At the HSE06 hybrid DFT level, In6O (space group R-3m) shows a cell volume per atom of 30.6 A^3/atom. At the r2SCAN meta-GGA level, Mo4W3Nb2 (space group P-3m1) shows a cell volume per atom of 16.2 A^3/atom. At the DFT (PBEsol) level, FeMn (space group Pmma) shows a cell volume per atom of 10.0 A^3/atom. According to r2SCAN meta-GGA, BiSr2SbO2S3 (space group P1) has a cell volume per atom of 22.4 A^3/atom. According to BEEF-vdW, AgPd7 (space group Fm-3m) has a cell volume per atom of 16.1 A^3/atom. According to r2SCAN meta-GGA, LaBaNO (space group R3m) (-2.4% equibiaxial strain in (0001)) has a cell volume per atom of 19.3 A^3/atom. According to r2SCAN meta-GGA, CuAs3O8 (space group C2/m) has a cell volume per atom of 13.0 A^3/atom. At the PET-OMAD-S (machine-learned potential) level, Si5C (space group P2/m) (-1.5% equibiaxial strain in (001)) shows a cell volume per atom of 15.9 A^3/atom. According to r2SCAN meta-GGA, Sr2Au3Ag4 (space group Fmmm) (-1.5% uniaxial strain along [001]) has a cell volume per atom of 21.6 A^3/atom. At the rVV10 level, C6H4INO2 (space group P-1) (1.5 GPa) shows a cell volume per atom of 11.2 A^3/atom. At the MACE-MPA-0 (machine-learned potential) level, Bi2CuAgO4 (space group P-6m2) shows a cell volume per atom of 18.2 A^3/atom. According to WC, RhAuCs2F6 (space group Fm-3m) has a cell volume per atom of 16.9 A^3/atom. At the DFT (PBEsol) level, TlAsP2S6 (space group P2_1) shows a cell volume per atom of 23.5 A^3/atom. According to DFT (PBEsol), Ba4Zr3Te10 (space group I4/mmm) has a cell volume per atom of 35.6 A^3/atom. According to HSE06 hybrid DFT, SnIrRuMg (space group F-43m) has a cell volume per atom of 15.4 A^3/atom. According to DFT (PBEsol), AgPd4Re (space group Pmmm) has a cell volume per atom of 14.7 A^3/atom. At the SevenNet-0 (machine-learned potential) level, YGe2 (space group P6/mmm) shows a cell volume per atom of 22.2 A^3/atom. According to SevenNet-0 (machine-learned potential), CsCl-type HgCa (space group Pm-3m) has a cell volume per atom of 27.6 A^3/atom. At the DFT (PBEsol) level, SnCa2Ba (space group Cmcm) shows a cell volume per atom of 38.2 A^3/atom. According to SevenNet-0 (machine-learned potential), NiRh4Sr2P3 (space group P-4m2) (-1% equibiaxial strain in (100)) has a cell volume per atom of 16.9 A^3/atom. According to r2SCAN meta-GGA, AlAgSiO4 (space group I-4) has a cell volume per atom of 13.6 A^3/atom. At the r2SCAN meta-GGA level, RhPt5Ni4 (space group P4/mmm) shows a cell volume per atom of 13.4 A^3/atom. At the sX-LDA level, Rb2TeCl4I2 (space group I4/m) shows a cell volume per atom of 32.7 A^3/atom. At the DFT-LDA level, CoIr (space group Pm-3m) (remark: not the ground state) shows a cell volume per atom of 12.0 A^3/atom. According to PET-OMAD-S+D3(BJ) (machine-learned potential), ZnTe (space group Pnma) (1 GPa) has a cell volume per atom of 25.3 A^3/atom. Measurements on ZnTe (F-43m) at ambient pressure find a volume of 28.22 Å³/atom (diffraction). At the DFT (PBEsol) level, InAu2Fe (space group Pmmm) shows a cell volume per atom of 16.6 A^3/atom. According to HSE06 hybrid DFT, CrCdKBr6 (space group P312) (+0.5% equibiaxial strain in (0001)) has a cell volume per atom of 33.7 A^3/atom. At the HSE06+D3 level, C14H12Cl6Si2 (space group P-1) (+0.5% equibiaxial strain in (001)) shows a cell volume per atom of 13.7 A^3/atom. Experimentally, unstrained C14H12Cl6Si2 (P-1) has a volume of 13.78 Å³/atom (293 K, diffraction). According to DFT (PBEsol), Zr3Se (space group Cmcm) has a cell volume per atom of 20.1 A^3/atom. At the GFN1-xTB (tight binding) level, Ru9Ni (space group P-6m2) (-1.2% biaxial strain in the (0001) plane) shows a cell volume per atom of 13.7 A^3/atom. According to r2SCAN meta-GGA, GeSnC (space group F222) has a cell volume per atom of 18.5 A^3/atom. According to rev-vdW-DF2, C6H13ClN2 (space group Cmc2_1) has a cell volume per atom of 8.1 A^3/atom. In experiments on it, the volume is 8.63 Å³/atom (295 K, diffraction).